First-principles data

formula & symmetry & case & method & remark & result & experiment \\
\hline
Be$_3$Zn$_3$TeSe$_5$ & Cm & - & PBEsol & doubtful: it relaxed to a cell whose proportions differ from the given one's by over 8% & m$_e$* 0.35 m0 & - \\
Na$_2$LaScSeS$_3$ & Pm & - & HSE06 & - & theoretical E$_g$^dir 2.851 eV & - \\
In$_2$SnPb & I$\bar{4}$m2 & - & HSE06 & - & D(E) averaged from about 0.2 eV below to about 0.2 eV above E$_F$ 0.470 states/eV per atom & - \\
PtAu$_2$Cu$_4$ & I4/mmm & - & HSE06 & - & heat of formation -0.1 eV per atom & - \\
K$_2$CaHfS$_4$ & P2/m & - & PBEsol & - & theoretical VBM–CBM gap 1.2 eV & - \\
AgPt2Zn & I-4m2 & - & PBEsol & - & incompressibility 194 GPa & - \\
YCr$_2$Ga$_2$C & P4/mmm & - & HSE06 & without LO-TO splitting & highest Γ-point phonon frequency 598 cm⁻¹ & - \\
SrGeAs$_2$O$_8$ & C2/m & - & MACE-MPA-0 (machine-learned potential) & - & lowest optical phonon frequency at Γ (imaginary shown as negative) -30.77 cm⁻¹ & - \\
CaAu$_2$SiSTe$_3$ & Cm & - & PET-OMat-S (machine-learned potential) & - & incompressibility 36 GPa & - \\
Sr$_2$MnTeO$_6$ & Fm$\bar{3}$m & - & r2SCAN & not the ground state & m$_e$* 0.34 m0 & - \\
InGa$_2$SbAs$_2$ & Cm & - & r2SCAN & - & average nearest-neighbor distance at the 4-coordinate Sb site 2.680 Å & - \\
MgHgZn$_2$Te$_4$ & P3m1 & -1% (0001) biaxial strain & PBE0 & without LO-TO splitting & highest Γ-point phonon frequency 277 cm⁻¹ & - \\
Al$_4$PAs$_3$ & R3m & - & r2SCAN & - & a 3.977 Å; c 38.97 Å; density ρ 3.393 g/cm3; mean nearest-neighbor separation 2.422 Å; minimum first-shell coordination distance d$_{min}$ of As 2.444 Å; maximum first-shell bond length around arsenic 2.457 Å & - \\
La2PtAuZn4 & Amm2 & - & r2SCAN & - & λ$_e$-ph 0.588; conduction-electron mean free path at 300 K 3.777 nm & - \\
Sc$_3$ZnAl$_2$ & P4/mmm & +1.5% (110) biaxial strain & HSEsol & - & V/N 19 A^3/atom & - \\
PrIrPt & Imma & - & r2SCAN & - & D(E) averaged from about 0.2 eV below to about 0.2 eV above E$_F$ 0.923 states/eV per atom; spin polarization near the Fermi level 37.23 %; highest spin moment of any atom 2.154 μB & - \\
Zr$_4$S$_2$Te$_5$Se & P1 & - & LDA & doubtful: it includes the strain energy of another functional's geometry & heat of formation -1.1 eV per atom & - \\
glaserite-type Cs$_3$NaMo$_2$O$_8$ & - & - & LC-ωPBE & - & G$_{VRH}$ 10.23 GPa; Young's modulus (Voigt–Reuss–Hill average) 26.78 GPa; C$_{11}$ 39.94 GPa; C$_{12}$ 20.77 GPa; C$_{13}$ 6.66 GPa; C$_{33}$ 62.34 GPa & - \\
In$_4$BP$_5$ & I$\bar{4}$m2 & - & PBEsol & - & V/N 22 A^3/atom & - \\
Nb$_4$W$_3$Mo$_2$ & P$\bar{3}$m1 & - & HSE06 & - & heat of formation -0.1 eV per atom & - \\
Hf$_8$Al$_3$Pb & P422 & - & r2SCAN & - & V/N 21 A^3/atom & - \\
Sc3As2S & Immm & - & LDA & without LO-TO splitting & highest Γ-point phonon frequency 304 cm⁻¹ & - \\
Cu$_2$Ga$_3$ & P$\bar{3}$m1 & +2.25% axial strain along [0001] at fixed cross-section & r2SCAN & - & lowest optical phonon frequency at Γ (imaginary shown as negative) 82.35 cm⁻¹ & - \\
CuGaSn & F-43m & - & vdW-DF3-opt1 & - & V/N 19 A^3/atom & - \\
MgTlO$_6$I & P312 & - & LDA & - & V/N 12 A^3/atom & - \\
PdSiS3 & C2/m & - & rVV10 & - & heat of formation -0.6 eV per atom & - \\
perovskite BaSnO$_3$ & - & - & WC & - & V/N 14 A^3/atom & volume 13.87 Å³/atom (diffraction) \\
Cd2AsAt & I-42d & - & PBEsol & - & G$_{VRH}$ 9.72 GPa; Young's modulus (Voigt–Reuss–Hill average) 26.58 GPa; C$_{11}$ 39.91 GPa; C$_{12}$ 29.09 GPa; C$_{13}$ 29.72 GPa; C$_{33}$ 46.22 GPa & - \\
YZrCu$_2$ & Amm2 & - & HSE06 & - & V/N 20 A^3/atom & - \\
PdNiTe$_4$ & P2/m & strained +6.75% in shear between [001] and [010] & r²SCAN+D3(BJ) & - & D(E) averaged from about 0.2 eV below to about 0.2 eV above E$_F$ 0.463 states/eV per atom; strain energy per atom 14.91 meV/atom; tangential stress 3.033 GPa & - \\
SrMg$_2$P$_2$ & P$\bar{3}$m1 & - & HSE06 & - & theoretical E$_g$^dir 3.000 eV & - \\
VNi & P2$_1$/m & uniaxial [010] strain of -0.8% & SevenNet-l3i5 (machine-learned potential) & - & strain energy per atom 0.430 meV/atom; σ$_{uniaxial}$ (tensile > 0) -1.510 GPa & - \\